Computed values

Q: What does r2SCAN+rVV10 give for MnP-type ZrTe (Pnma)?
A: The bulk modulus K is 95 GPa.

Task: estimate the r2SCANh result for Hf3 O10 Sr4 (Cmce, #64).
Answer: calculated energy band gap 5.3 eV

Task: estimate the DFT (r2SCAN) result for antiperovskite Mg3AsN (Pm-3m).
Answer: volume per atom 15 Å^3/atom

Q: What does DFT (r2SCAN) give for Ba2MnTe3 (Pnma)?
A: The volume per atom is 37 Å^3/atom.
In the lab, Ba2MnTe3 (Pnma) shows a volume of 36.36 Å³/atom (diffraction).

Q: What does hybrid DFT (HSE06) give for Ag2 Cd1 S3 Se1 Si1 (Cm, #8)?
A: The net magnetization is 0.0 μB per atom.

Q: What does DFT (r2SCAN) give for Si1 Zr2 (I4/mcm, #140)?
A: The volume per atom is 19 Å^3/atom.
In experiments on it, the volume is 19.39 Å³/atom (diffraction).

Task: estimate the HSE06, with r2SCAN's spin-orbit correction result for NbS<sub>3</sub>-I.
Answer: calculated energy gap of the cell's light-absorbing material 1.09 eV
In experiments on it, the band gap is 1.0 eV (photoconduction edge).

Task: estimate the PBEsol+DMFT at 600 K with a fixed double counting, paramagnetic result for Co6 Ga1 Sc12 (Im-3, #204).
Answer: band gap of the paramagnetic state from DMFT 0.0 eV, correlation-induced mass enhancement calculated with DMFT 1.13, linear specific-heat coefficient γ (DMFT, per f.u.) 44.9 mJ/(mol K²), maximum DMFT instantaneous local moment √⟨m_z²⟩ 1.40 μB and largest long-lived local moment along one axis in paramagnetic DMFT 0.12 μB

Q: What does r2SCAN+rVV10 give for Y2O2Te (I4/mmm)?
A: The bulk modulus K is 89 GPa.

Task: estimate the a test of r2SCAN+U's magnetic order (no splitting calculated) result for Bi5 O12 V2 (C2, #5) (remark: not an altermagnet).
Answer: mean AM spin splitting at the HSE06 level 0.000 eV

Task: estimate the r2SCAN+DMFT at 600 K with J = 0.2 eV, paramagnetic result for Ni2 O9 V4 (Cc, #9) (j: 0.2, double counting: following, bands: r2scan, kelvin: 600).
Answer: band gap of the paramagnetic state from DMFT 0.0 eV, largest long-lived local moment along one axis in paramagnetic DMFT 1.75 μB and maximum DMFT instantaneous local moment √⟨m_z²⟩ 1.95 μB

Q: What does AFQMC on the volume (with the RPA's size correction) give for Be1 S5 Zn4 (I-4, #82)?
A: The equilibrium volume V<sub>0</sub> from auxiliary-field QMC is 18.44 Å^3/atom, the auxiliary-field quantum Monte Carlo correction to the volume is 0.2 % and the bulk modulus K calculated with AFQMC is 81.6 GPa.

Task: estimate the DFT (r2SCAN) result for O1 S2 Sc2 (C2/m, #12).
Answer: net magnetization 0.0 μB per atom

Q: What does DFT (r2SCAN) give for Be1 Cu7 (Fm-3m, #225)?
A: The shear modulus is 55 GPa and the modulus of elasticity in tension is 149 GPa.

Q: What does DFT (r2SCAN) give for the (122) surface of TiV5 (P-1)?
A: The surface energy is 2.1 J/m^2.

Task: estimate the HSE06+D3 result for tavorite-type LiV(PO<sub>4</sub>)F.
Answer: calculated energy band gap 3.1 eV

Q: What does hybrid DFT (HSE06) give for NiGeO3 (R-3)?
A: The calculated E<sub>g</sub> (direct) is 4.80 eV.

Task: estimate the PBEsol+DMFT at 600 K result for ZnNi9O10 (P-1).
Answer: relative spectral weight of the magnetic ions at the poorer edge of that gap 0.00 %

Q: What does AFQMC on cohesion (against r2SCAN) give for K2Na2ZnP2 (R-3m)?
A: The AFQMC correction to E<sub>coh</sub> is -0.02 eV/atom.

Task: estimate the r2SCAN+rVV10 result for Ag1 Ca1 Sb1 (Pnma, #62).
Answer: formation energy from the elements -0.8 eV/atom

Task: estimate the DFT (r2SCAN) result for Al3 Ni1 Zr2 (01-15) (R-3m, #166).
Answer: WF 3.9 eV

Q: What does r2SCAN+rVV10 give for cubic AlSb?
A: The volume per atom is 29 Å^3/atom.
Experiment gives it a volume of 28.86 Å³/atom (diffraction).

Task: estimate the DFT (r2SCAN) result for Ge1 Ti2 Zr1 (P4<sub>2</sub>/n, #86).
Answer: shear modulus 61 GPa and modulus of elasticity in tension 157 GPa

Q: What does r2SCANh give for Ga2 Mg3 Se6 (R3, #146)?
A: The calculated E<sub>g</sub> (direct) is 2.45 eV, the calculated band gap including spin-orbit coupling is 2.39 eV, the ρ is 3.92 g cm⁻³ and the energy relative to competing phases is 44 meV atom⁻¹.